With MS0, we obtain for Ag<sub>2</sub>GeS<sub>2</sub>Te [Cmc2<sub>1</sub>] (fixed Ag<sub>2</sub>SnS<sub>2</sub>Te cell) a calculated smallest direct gap of 0.639 eV.

With HSE06, we obtain for UPtSn [P-62m] a density of states within about 0.2 eV of the Fermi level of 0.380 states/eV per atom, a spin polarisation near the Fermi level of 62.99 % and a largest spin moment on one atom of 2.622 μB.

Calculations on Ag2TeI6 [R-3] with rVV10 yield a formation energy of -0.51 eV per atom.

With HSE06+D3, we obtain for Si<sub>2</sub>HCl<sub>5</sub> [P2<sub>1</sub>/c] (uniaxially strained by +3.6% along [001], zero transverse strain) a calculated smallest direct gap of 6.216 eV.

With HSEsol, we obtain for Ag3CrH6 [C2/m] (remark: doubtful) a mean electron effective mass of 0.27 electron masses.

With HSE06, we obtain for AgHF<sub>2</sub> [P6<sub>3</sub>/mmc] an elastic constant C13 of 35.05 GPa, an elastic constant C33 of 60.38 GPa, an elastic constant C44 of 4.22 GPa, a Poisson's ratio (Hill average) of 0.429 and a longitudinal speed of sound in a polycrystal of 3.292 km/s.

Calculations on Fe<sub>5</sub>SbAs<sub>3</sub> [Imm2] (under +2.25% shear between [001] and [100]) with PBEsol yield a net magnetic moment of 0.76 μB per atom.

Calculations on IrWO4 [I41md] (+1.6% uniaxial strain along [100], other dimensions held) with r2SCAN yield a density of states within about 0.4 eV of the Fermi level of 0.472 states/eV per atom and a uniaxial stress, positive in tension of 7.156 GPa.

Calculations on α-quartz GeO2 [P3121] (-0.75% uniaxial strain along [1-100]) with GLLB-SC yield a calculated smallest direct gap of 6.604 eV. Experimentally, unstrained GeO2 (hexagonal, quartz type, P3121) has a band gap of 6.6 eV.

With PBEsol+SOC, we obtain for Mg<sub>2</sub>Co<sub>2</sub>Ge [P4/mbm] a density of states within about 0.2 eV of the Fermi level of 0.747 states/eV per atom, a largest spin moment on one atom of 0.102 μB and a largest orbital moment on one atom, in size of 0.002 μB.

Calculations on TaMnCo<sub>6</sub> [P4/mmm] (fixed TaMnRh<sub>6</sub> cell) with r2SCAN yield a mean distance to the nearest neighbour of 2.716 Å and a mean distance from the Co site to its 12 nearest neighbours of 2.718 Å.

Calculations on NbPdSi [Pnma] (-2.4% isotropic strain within the (010) plane) with PBEsol yield a volume of 14.5 Å³ per atom.

Calculations on cubic BaNbO<sub>3</sub> (at 6 gigapascals) with r2SCAN yield a density of states within about 0.2 eV of the Fermi level of 0.241 states/eV per atom.

Calculations on Ba2GeO2S2 [P21/m] with MACE-MPA-0 (machine-learned potential) (remark: without LO-TO splitting) yield a highest zone-center phonon frequency of 663 cm⁻¹.

Calculations on Hf<sub>6</sub>RhSn<sub>2</sub> [P-62m] with SevenNet-0 (machine-learned potential) yield a bulk modulus of 108 GPa.

With PBEsol, we obtain for FeRu<sub>4</sub>In<sub>5</sub> [P4/mmm] (at 10 gigapascals) a net magnetic moment of 0.20 μB per atom.

Calculations on CsLiOsO4 [I-4] with LDA yield a calculated band gap of 0.87 eV.

With PET-OMat-S (machine-learned potential), we obtain for CuInSe<sub>2</sub> [Ima2] (Ima2 ordering) a formation energy of -0.41 eV per atom. Experimentally, CuInSe2 (I-42d) has a formation enthalpy of -200 kJ/mol, or -0.52 eV/atom.

Calculations on Bi<sub>2</sub>TeI [R-3m] (-0.8% isotropic strain within the (0001) plane) with SevenNet-l3i5+D3(BJ) (machine-learned potential) yield a volume of 36.4 Å³ per atom.

Calculations on SbOCl [P4/nmm] (on the lattice of SbOBr) with mTASK yield an onset of strong absorption (10 per μm) of 4.593 eV, a reflectance at 589 nm of 14.39 %, a refractive index at 589 nm of 2.223, an extinction coefficient at 589 nm of 0.000, a refractive index at 193 nm of 2.490 and an extinction coefficient at 193 nm of 1.353.

With MACE-MPA-0 (machine-learned potential), we obtain for Sr<sub>3</sub>Mg<sub>2</sub>Bi<sub>4</sub> [C2/m] a lowest optical phonon at the zone centre (negative if imaginary) of 41.97 cm⁻¹.

With r2SCAN, we obtain for PbSrHf<sub>2</sub>O<sub>6</sub> [P4/mmm] (at 6 gigapascals) a calculated band gap of 3.86 eV.

Calculations on Pb<sub>5</sub>GeSe<sub>3</sub>S<sub>3</sub> [P4/mmm] with r2SCAN (remark: without LO-TO splitting) yield a highest zone-center phonon frequency of 194 cm⁻¹.

Calculations on CrV<sub>2</sub>WN<sub>4</sub> [P-6m2] (uniaxially strained by +3% along [0001]) with SOGGA yield a density of states within about 0.2 eV of the Fermi level of 0.536 states/eV per atom, an energy relative to the unstrained cell of 18.90 meV/atom and a uniaxial stress, positive in tension of 23.38 GPa.

With LDA, we obtain for VBr<sub>3</sub> [C2/m] (non-spin-polarized) a density of states within about 0.4 eV of the Fermi level of 0.819 states/eV per atom.

Calculations on Co<sub>4</sub>LiIn<sub>3</sub> [P4/mmm] with r2SCAN yield a transverse speed of sound in a polycrystal of 2.487 km/s and an elastic Debye temperature of 340.1 K.

With rev-vdW-DF2, we obtain for YSeCl [Pmmn] (fixed YSCl cell) a mean electron effective mass of 0.63 electron masses.

Calculations on TiFePd<sub>2</sub> [I4/mmm] with RPA@PBEsol (remark: doubtful: it includes the strain energy of another functional's geometry) yield a formation energy of -0.47 eV per atom.

With r2SCAN, we obtain for CsBr<sub>3</sub> [R-3m] a formation energy of -1.17 eV per atom. When CsBr3 (Pnma) is measured, the formation enthalpy is -432.6 kJ/mol (298.15 K, National Bureau of Standards evaluation of measurements).

With PBEsol+DMFT, we obtain for TiPt<sub>3</sub>Se<sub>6</sub>Te<sub>2</sub> [P3m1] a largest lasting moment of a d shell in the paramagnet of 0.229 μB, a largest instantaneous moment of a d shell of 1.472 μB and a mass enhancement of the quasiparticles of 1.175.

With r2SCAN, we obtain for Pd<sub>8</sub>Sn<sub>2</sub>Bi [C2/m] a volume of 17.0 Å³ per atom.

Calculations on Pd<sub>4</sub>NiCoSn<sub>2</sub> [Pmmm] with SevenNet-0 (machine-learned potential) yield a shear modulus (Hill average) of 40.48 GPa, a Young's modulus (Hill average) of 111.9 GPa, a Poisson's ratio (Hill average) of 0.382, a longitudinal speed of sound in a polycrystal of 4.496 km/s, a transverse speed of sound in a polycrystal of 1.963 km/s and an elastic Debye temperature of 265.1 K.